Simulation summary

## VWGe2Si2 [P4/mmm], +2% biaxial strain in the (001) plane
optB88-vdW results
density of states within about 0.2 eV of the Fermi level: 0.377 states/eV per atom
energy relative to the unstrained cell: 11.88 meV/atom
mean in-plane stress, positive in tension: 6.303 GPa

## ordered Ga$_{0.5}$Al$_{0.5}$Sb [P3m1], -4.5% (11$\bar{2}$0) biaxial strain
WC results
remark: doubtful: the gap is so narrow that the bands may be crossed or inverted
theoretical smallest direct gap: 0.064 eV

## MnPtNi$_6$ [P4/mmm], uniaxial strain ∥ [110]: -1%
GGA-PBEsol results
mean transverse strain: 0.288 %

## Hf$_2$ZrS$_3$Se$_3$ [P3m1], +1.5% (0001) biaxial strain
r2SCAN+D3(BJ) results
lattice constant a: 3.751 Å
lattice constant c: 17.96 Å
density: 5.930 g/cm³
mean distance to the nearest neighbour: 2.613 Å
shortest distance from Hf to its first shell of neighbours: 2.551 Å
longest distance from Hf to its first shell of neighbours: 2.676 Å

## 19H-silicon carbide
HSE06@PBE results
theoretical band gap: 2.91 eV
experiment: SiC (6H, P63mc): band gap = 3.0 eV (UV-Vis-NIR transmission)

## rutile tin dioxide [P4$_2$/mnm], -1.2% (110) biaxial strain
SevenNet-l3i5 (machine-learned potential) results
lowest optical phonon at the zone centre (negative if imaginary): 96.74 cm⁻¹

## CdZn3Se2Te2 [Pm], -2.4% biaxial strain in the (001) plane
r²SCAN results
energy relative to the unstrained cell: 9.764 meV/atom
mean in-plane stress, positive in tension: -2.310 GPa

## FeTaP2I2 [P-6m2], +0.8% biaxial strain in the (0001) plane
PBE+D3(BJ) results
theoretical band gap: 0.00 eV